DFT results

| crystal | symmetry | system | lab value | functional | result |
|---|---|---|---|---|---|
| tetragonal Tc₈Co (1 0 0) | I4/mmm | - | - | r2SCAN | surface energy 2.75 J/m2 |
| monoclinic SrIrO₄ | C2/c | - | - | r2SCAN | energy of formation -1.61 eV/atom |
| tetragonal Sr₂Nb₅O₉ | P4/mmm | - | - | r2SCAN | mean ε2 of the transitions between bands from 800 to 2500 nm 10.0; mean absorption of a small sphere in water from 700 to 1350 nm 9.4 μm² per μm³; mean absorption of a small sphere in water from 400 to 700 nm 20.4 μm² per μm³ |
| orthorhombic Rb₃Tl₃Bi₂ | Cmcm | - | - | r2SCAN | shear modulus 6 GPa; Young's modulus 17 GPa |
| triclinic ordered Ag₂Te₀.₅Se₂.₅ | P1 | - | - | r2SCAN | bulk modulus 28 GPa |
| monoclinic MnZr₂Se₄ | C2/m | - | - | r2SCAN | free path beyond which half of the heat is carried at 300 K by the Boltzmann equation in r2SCAN 25.4 nm; share of the heat-carrying phonons' scattering that is by four-phonon collisions at 300 K by the Boltzmann equation in r2SCAN 6.2 % |
| tetragonal CuGa₂O₄ | I4₁/amd | - | - | r²SCAN+U | shear modulus 76 GPa; Young's modulus 201 GPa |
| NaSrAs | P-62m | - | - | r²SCAN+rVV10 | energy of formation -1.07 eV/atom |
| YPd2In | P63/mmc | - | - | r2SCAN | net moment 0.00 μB/atom |
| tetragonal ordered Cu₃Ta₀.₅Nb₀.₅Te₄ | P4̄m2 | - | - | r²SCAN+rVV10 | net moment 0.00 μB/atom |
| monoclinic La₂O₂(SO₄) | C2/c | - | band gap 5.3 eV (monoclinic) | HSE06 | computed least direct gap 6.98 eV |
| monoclinic Pb₂Ti₃O₈ | Cm | - | - | r2SCAN | electronic permittivity 6.36; lowest optical vibration at Γ 52 cm⁻¹; highest vibration at Γ, with the longitudinal shift 784 cm⁻¹; lowest polar vibration 52 cm⁻¹; static birefringence 5.01 |
| CdGaSbTe | R3m | - | - | HSE06 | computed band gap 0.67 eV |
| tetragonal AuPb₂Sn | I4̄2m | - | - | r²SCAN+rVV10 | bulk modulus 62 GPa |
| BaZrO3 | I4/mcm | - | BaZrO3 (perovskite, Pm-3m): band gap 5.0 eV (powder, optical spectroscopy) | HSE06 | computed band gap 4.70 eV |
| scheelite-type LaAsO₄ | - | - | - | G0W0 with spin-orbit coupling | computed band gap 7.76 eV |
| CoZn4 | P213 | - | - | r2SCAN | bulk modulus 110 GPa |
| Si2TeSe2 | Cc | - | - | r²SCAN+rVV10 | energy of formation -0.06 eV/atom |
| Ca3Zr2O7 | Cmcm | (311) surface | - | r2SCAN | surface energy 1.27 J/m2 |
| orthorhombic YSbSe₃ | Pnma | - | - | r2SCAN | electronic permittivity by r2SCAN 10.86 |
| tetragonal Ir₅Ge₇ | I4mm | - | - | r2SCAN | volume 16.5 Å³/atom |
| Ca2PbSi3O9 | P-1 | - | - | HSE06 | computed least direct gap 5.78 eV |
| trigonal GaSiO₃ | P3̄1m | - | - | r2SCAN | electronic permittivity by r2SCAN 3.30 |
| cubic Nb₃Pd | Pm3̄n | - | - | r2SCAN | density 9.23 g/cm³; energy above competing phases 25 meV/atom; cohesive energy 6.01 eV/atom; states at Fermi level 1.04 per eV per atom |
| orthorhombic CaO₃ | Aea2 | - | - | r²SCAN, at 300 K with vibrations | volume at 300 K with vibrations by r2SCAN 12.26 Å³ per atom |
| tetragonal ordered Hf₀.₅Zr₂.₅Si₂ | P4/m | - | - | the Boltzmann equation for a metal (r²SCAN, scaled by Ziman's formula, with PBEsol's spin-orbit correction) | phonon-limited resistivity at 77 K by Ziman's formula in r2SCAN, with any correction for spin-orbit coupling 4.94 μΩ cm |
| sulvanite-type Cu₃VTe₄ | - | - | - | an optimally tuned hybrid (PBE-based) | tuned share of exact exchange at short range 13.5 %; spread of the Wannier function that it's tuned on 3.27 Å² |
| orthorhombic In₂S₃ | Imm2 | - | In2S3 (R-3c): volume 21.83 Å³/atom (diffraction) | HSE06 | volume 27.3 Å³/atom |
| Ge3TeSe2 | P3m1 | - | - | r²SCAN+rVV10 | lattice thermal conductivity along a at 300 K by the Boltzmann equation in r2SCAN 2.55 W/(m K); lattice thermal conductivity along b at 300 K by the Boltzmann equation in r2SCAN 2.55 W/(m K); lattice thermal conductivity along c at 300 K by the Boltzmann equation in r2SCAN 1.23 W/(m K); free path beyond which half of the heat is carried at 300 K by the Boltzmann equation in r2SCAN 7.8 nm; mean lattice thermal conductivity with one isotope of each element at 300 K by the Boltzmann equation in r2SCAN 2.14 W/(m K); share of the heat-carrying phonons' scattering that is by four-phonon collisions at 300 K by the Boltzmann equation in r2SCAN 10.4 % |
| orthorhombic Sr₂SnBi₂ | Cmc2₁ | - | - | r²SCAN+rVV10 | volume 35.9 Å³/atom |
| tetragonal RbNa₂NbO₄ (1 0 1) | I4̄2m | - | - | r2SCAN | ionization energy 4.82 eV |
| Sb3AsTe2 | C2/c | - | - | r²SCAN+rVV10 | net moment 0.00 μB/atom |